We ran MACE-MPA-0+D3(BJ) (machine-learned potential) on AlIn2GaO6 (#146) and found that its elastic constant C44 is 77.28 GPa, its Poisson's ratio (Hill average) is 0.309, its longitudinal speed of sound in a polycrystal is 6.821 km/s, its transverse speed of sound in a polycrystal is 3.586 km/s and its elastic Debye temperature is 537.0 K.

We ran r2SCAN meta-GGA on rock-salt niobium carbide and found that its elastic constant C44 is 171.8 GPa, its Poisson's ratio (Hill average) is 0.231, its longitudinal speed of sound in a polycrystal is 8.751 km/s, its transverse speed of sound in a polycrystal is 5.175 km/s and its elastic Debye temperature is 757.3 K. Measurements on NbC (Fm-3m) find a C44 of 150 GPa (rock salt, single crystal), a Poisson's ratio of 0.22 (cubic, 293 K) and a Debye temperature of 790 K (calorimetric, T³ term of the low-temperature heat capacity).

When Sn3Si5 (#160) is calculated with PET-OMat-S (machine-learned potential), the elastic constant C44 is 34.41 GPa.

We ran DFT (PBE) on In4GaAs5 (#119) and found that its elastic constant C44 is 35.08 GPa, its Poisson's ratio (Hill average) is 0.272, its Vickers hardness (empirical estimate) is 4.076 GPa, its longitudinal speed of sound in a polycrystal is 4.039 km/s, its transverse speed of sound in a polycrystal is 2.260 km/s and its elastic Debye temperature is 245.5 K.

When MgCo6Sn6 (#191) is calculated with PET-OMat-S (machine-learned potential), the elastic constant C44 is 30.01 GPa.

We ran PBE+D3(BJ) on WMoS2Te2 (#187) (remark: doubtful) and found that its elastic constant C44 is 28.24 GPa and its Poisson's ratio (Hill average) is 0.229.

When Y2ScGaN4 (R3m) is calculated with MACE-MPA-0 (machine-learned potential), the elastic constant C44 is 80.50 GPa, the Poisson's ratio (Hill average) is 0.297, the longitudinal speed of sound in a polycrystal is 7.014 km/s, the transverse speed of sound in a polycrystal is 3.767 km/s and the elastic Debye temperature is 537.6 K.

We ran PET-OMat-S (machine-learned potential) on Ru9Rh (#187) and found that its elastic constant C44 is 141.1 GPa, its Poisson's ratio (Hill average) is 0.259, its longitudinal speed of sound in a polycrystal is 6.479 km/s, its transverse speed of sound in a polycrystal is 3.697 km/s and its elastic Debye temperature is 510.1 K.

When In6AlP5As2 (#160) is calculated with GFN1-xTB (tight binding), the elastic constant C44 is 19.62 GPa, the Poisson's ratio (Hill average) is 0.349, the Vickers hardness (empirical estimate) is 3.212 GPa, the longitudinal speed of sound in a polycrystal is 4.427 km/s, the transverse speed of sound in a polycrystal is 2.134 km/s and the elastic Debye temperature is 241.3 K.

When BAlAsSb (#160) is calculated with PET-OMat-S (machine-learned potential), the elastic constant C44 is 44.68 GPa.

When HgZnSeTe (#160) is calculated with PET-MAD-S 1.6 (machine-learned potential), the elastic constant C44 is 16.67 GPa, the Poisson's ratio (Hill average) is 0.332, the longitudinal speed of sound in a polycrystal is 3.179 km/s, the transverse speed of sound in a polycrystal is 1.595 km/s and the elastic Debye temperature is 173.6 K.

When Li2BiNbO6 (#148) is calculated with PET-OMAD-S (machine-learned potential), the elastic constant C44 is 84.10 GPa, the Poisson's ratio (Hill average) is 0.247, the longitudinal speed of sound in a polycrystal is 5.947 km/s, the transverse speed of sound in a polycrystal is 3.447 km/s and the elastic Debye temperature is 508.9 K.

When Ge2BiSbTe5 (#160) is calculated with optB88-vdW, the elastic constant C44 is 9.79 GPa and the Poisson's ratio (Hill average) is 0.299.

When HgCdS2 (P3m1) is calculated with Stillinger-Weber (force field), the elastic constant C44 is 29.37 GPa.

We ran EAM (force field) on Co3Pt2Ni3 (#99) and found that its elastic constant C44 is 93.93 GPa.

We ran DFT (PBEsol) on CaF2-type cobalt disilicide and found that its elastic constant C44 is 93.17 GPa. Measurements on it find a C44 of 84 GPa (single crystal, 298 K, ultrasonic).